First-principles data

Compound & Space group & Functional & Remark & Energy of formation [eV per atom] & expt. \\
\hline
WMoO6 & P4/mmm & r2SCAN & doubtful: it includes the strain energy of another functional's geometry & -2.11 & - \\
monoclinic NiPt & P2, #3 & LDA & doubtful: it includes the strain energy of another functional's geometry & 0.01 & NiPt (P4/mmm): formation enthalpy -19 kJ/mol, or -0.096 eV/atom (298 K, calorimetry) \\
Nb2TiTaO8 & Pmmm & AM05 & doubtful: it includes the strain energy of another functional's geometry & -2.64 & - \\
MnFe3 & C2/m & RPBE & doubtful: it includes the strain energy of another functional's geometry & 0.13 & - \\